PET-OMAD-S (machine-learned potential) predicts that ZrHfO4 (P-4m2) (at 9 GPa) (remark: without LO-TO splitting) has a highest zone-center phonon of 681 cm⁻¹.
SevenNet-0 (machine-learned potential) predicts that orthorhombic CoFe7Pt8 (Cmmm) (remark: without LO-TO splitting) has a highest zone-center phonon of 191 cm⁻¹.
Stillinger-Weber (force field) predicts that monoclinic Cd5SSe5Zn (Pm) (remark: without LO-TO splitting) has a highest zone-center phonon of 403 cm⁻¹.
MACE-MPA-0 (machine-learned potential) predicts that rhombohedral Al2BaHfO6 (R32) (remark: without LO-TO splitting) has a highest zone-center phonon of 739 cm⁻¹.
PET-OMat-S (machine-learned potential) predicts that rhombohedral Fe3In2 (R-3m) (remark: without LO-TO splitting) has a highest zone-center phonon of 248 cm⁻¹.
SevenNet-l3i5 (machine-learned potential) gives BaPbZr2O6 (Pmm2) (remark: without LO-TO splitting) a highest zone-center phonon of 671 cm⁻¹.
PBE+D3(BJ) predicts that cubic CdTe (F-43m) (remark: without LO-TO splitting) has a highest zone-center phonon of 141 cm⁻¹. In experiments on it, the highest zone-centre phonon is 141 cm⁻¹ (Raman scattering).
PBE predicts that trigonal Au3O2Tl (P-3m1) (remark: without LO-TO splitting) has a highest zone-center phonon of 545 cm⁻¹.
PET-OMat-S (machine-learned potential) gives cubic AlMoTaTi (F-43m) (remark: without LO-TO splitting) a highest zone-center phonon of 317 cm⁻¹.
PET-OMAD-S (machine-learned potential) gives Be2Ta (Fd-3m) (at 6 GPa) (remark: without LO-TO splitting) a highest zone-center phonon of 644 cm⁻¹.
MACE-MPA-0 (machine-learned potential) gives hexagonal Co3LaMn2 (P6/mmm) (remark: without LO-TO splitting) a highest zone-center phonon of 278 cm⁻¹.
PET-OMat-S (machine-learned potential) predicts that Cu4GaTaO8 (I-4m2) (remark: without LO-TO splitting) has a highest zone-center phonon of 832 cm⁻¹.
PBE predicts that a two-dimensional (2D) nanosheet of GaTe (biaxial strain ε_∥ = +1.5%) (remark: without LO-TO splitting) has a highest zone-center phonon of 271 cm⁻¹.
PET-OMat-S+D3(BJ) (machine-learned potential) predicts that trigonal Ga3InS4 (P3m1) (remark: without LO-TO splitting) has a highest zone-center phonon of 344 cm⁻¹.
PBEsol predicts that rhombohedral Al6O12Te (R-3) (remark: without LO-TO splitting) has a highest zone-center phonon of 786 cm⁻¹.
PBE+D3(BJ) predicts that trigonal GaIn3SSe3 (P3m1) (under an applied pressure of 2 GPa) (remark: without LO-TO splitting) has a highest zone-center phonon of 284 cm⁻¹.